Simulation summary

Crystal & Symmetry & Case & observed & Theory & Remark & Result \\
\hline
monoclinic HfPtS$_{4}$ & P2/m, #10 & - & - & vdW-DF-C09 & doubtful: it includes the strain energy of another functional's geometry & E$_{f}$ -1.1 eV/atom \\
trigonal CoIr$_{2}$Si$_{6}$ & P$\bar{3}$m1, #164 & -1% uniaxial strain along [1-100] & - & GGA-PBE & - & ⟨ε$_{⊥}$⟩ 0.382 % \\
orthorhombic CoMo$_{3}$ & Immm, #71 & - & - & SevenNet-l3i5 (machine-learned potential) & not the ground state; without LO-TO splitting & highest Γ-point phonon frequency 222 cm⁻¹ \\
Ir2AgCuAl12 & P3m1 & at 20 GPa & - & WC & - & average DOS within approximately ±0.4 eV of the Fermi level 0.308 states/eV per atom \\
FeSi & Pm-3m & - & FeSi (P213): shear modulus 116.5 GPa (ultrasonic interferometry with synchrotron X-rays), Young's modulus 312 GPa (polycrystal, 273 K, flexural resonance), Debye temperature 690 K (from elastic constants, ultrasonic elastic constants) & GGA-PBEsol & - & polycrystalline shear modulus in the Voigt-Reuss-Hill approximation 117.8 GPa; Hill-averaged Young's modulus 306.6 GPa; Hill-averaged Poisson ratio 0.301; aggregate compressional wave velocity V$_{P}$ 7.836 km/s; v$_{t}$ (polycrystal) 4.182 km/s; Debye temperature from elastic constants 638.4 K \\
CdH$_{2}$O$_{2}$ & - & freestanding sheet & - & PBEsol+U & without LO-TO splitting & highest Γ-point phonon frequency 3771 cm⁻¹ \\
ilmenite-type zinc metasilicate & - & - & ZnSiO3 (C2/c): volume 11.05 Å³/atom (diffraction) & MACE-MPA-0 (machine-learned potential) & - & mean atomic volume 9 Å3/atom \\
HgGeTe$_{2}$ & - & freestanding sheet, +1.2% biaxial strain in its plane & - & PW91 & doubtful: so small a gap may close between the k-points & calculated electronic band gap 0.0 eV \\
cubic perovskite strontium hafnate & - & - & - & r²SCAN & - & bulk elastic modulus 180 GPa \\
h-boron nitride & P6$_{3}$/mmc, #194 & +1.6% uniaxial strain along [11-20], other dimensions held & unstrained BN (hexagonal, P63/mmc): band gap 6.4 eV (approximate) & GW (G0W0 from PBE) & - & calculated electronic band gap 5.0 eV \\
monoclinic HfWTi$_{2}$Si$_{4}$ & Pm, #6 & +3% biaxial strain in the (010) plane, other dimensions held & - & r²SCAN & - & average DOS within approximately ±0.2 eV of the Fermi level 0.505 states/eV per atom; average of the two in-plane principal stresses (tension taken as positive) 10.45 GPa \\
GeYSbTe$_{4}$ & - & freestanding sheet & - & LDA & doubtful & electron affinity (EA) 5.3 eV \\
orthorhombic zinc aluminum selenide & Aem2, #39 & - & - & r²SCAN & doubtful: it includes the strain energy of another functional's geometry & E$_{f}$ -1.0 eV/atom \\
ZrO2 & P42/nmc & +2% uniaxial strain along [001], other dimensions held & - & CHGNet 0.3.0 (machine-learned potential) & - & lowest ω$_{opt}$(Γ) (< 0 if imaginary) -104.2 cm⁻¹ \\
calcite-type scandium borate & - & - & - & GGA-PBEsol & - & harmonic average of the effective mass of holes over crystal directions 1.638 m₀ \\
B3 magnesium sulphide & - & - & a = 5.62 Å (zincblende); MgS (cubic, Fm-3m): density 2.68 g/cm³ (298 K) & GGA-PBEsol & - & ρ 2.078 g/cm^3; average nearest-neighbour interatomic distance 2.446 Å; length of lattice vector a 5.648 Å; average of the 4 shortest interatomic distances from the Mg site 2.446 Å \\
monoclinic CuGaBr$_{4}$ & C2/m, #12 & - & - & LDA & doubtful: it includes the strain energy of another functional's geometry & E$_{f}$ -0.8 eV/atom \\
tetragonal strontium molybdate & - & +4.5% shear strain between [001] and [110] & - & GGA-PBE & - & energy relative to the unstrained structure 2.913 meV/atom; σ$_{shear}$ 1.361 GPa \\
orthorhombic CrCoBr$_{4}$ & Cmmm, #65 & at 2 GPa & - & GGA-PBEsol & - & length of lattice vector a 8.215 Å; b-axis lattice constant 8.418 Å; c-axis length 3.757 Å; ρ 5.505 g/cm^3; average nearest-neighbour interatomic distance 2.496 Å; minimum first-shell distance around Co 2.482 Å \\
monoclinic Hf$_{2}$Zr$_{5}$N$_{7}$ & C2/m, #12 & -2.4% biaxial strain in the (010) plane & - & PET-OMat-S (machine-learned potential) & - & energy relative to the unstrained structure 20.44 meV/atom; average of the two in-plane principal stresses (tension taken as positive) -11.85 GPa \\
Ag3AuCu2Sn2 & Amm2 & - & - & LAK & - & mean atomic volume 19 Å3/atom \\
omega-phase titanium & - & - & - & GGA-PBE & doubtful: the average over energy may be far from the value at the Fermi level itself, and can even change the other way & average DOS within approximately ±0.2 eV of the Fermi level 0.980 states/eV per atom \\
cubic cesium bromide & Pm$\bar{3}$m, #221 & on the lattice of TlBr & - & GGA-PBEsol & - & m$_{e}$* 0.44 m₀ \\
monoclinic Bi$_{2}$ZrWO$_{8}$ & C2, #5 & +1.2% biaxial strain in the (010) plane & - & MACE-MPA-0 (machine-learned potential) & - & mean atomic volume 14 Å3/atom \\
monoclinic Si$_{3}$CGe$_{2}$ & Cm, #8 & - & - & WC & - & calculated electronic band gap 0.0 eV \\
monoclinic GeSi$_{11}$ & C2, #5 & +1.5% shear strain between [100] and [010] & - & Tersoff (force field) & - & energy relative to the unstrained structure 0.982 meV/atom; σ$_{shear}$ 1.039 GPa \\
orthorhombic CuCoPtNi & Pmmm, #47 & - & - & PET-OMat-S (machine-learned potential) & without LO-TO splitting & highest Γ-point phonon frequency 235 cm⁻¹ \\
rhombohedral GaB$_{3}$N$_{2}$P$_{2}$ & R3m, #160 & - & - & rev-vdW-DF2 & - & E$_{f}$ -0.4 eV/atom \\
CoNi2Si6 & I4/mmm & - & - & SevenNet-l3i5 (machine-learned potential) & - & mean atomic volume 13 Å3/atom \\
Li2CdZnF6 & R3 & - & - & WC & - & mean atomic volume 11 Å3/atom \\
Cs2IrCl6 & Fm-3m & - & - & SevenNet-l3i5 (machine-learned potential) & - & mean atomic volume 32 Å3/atom \\
orthorhombic lithium nickel vanadate & Cmcm, #63 & +3.6% shear strain between [010] and [100] & - & PBE+U & - & largest local spin magnetic moment μ$_{spin}$ 1.754 μB \\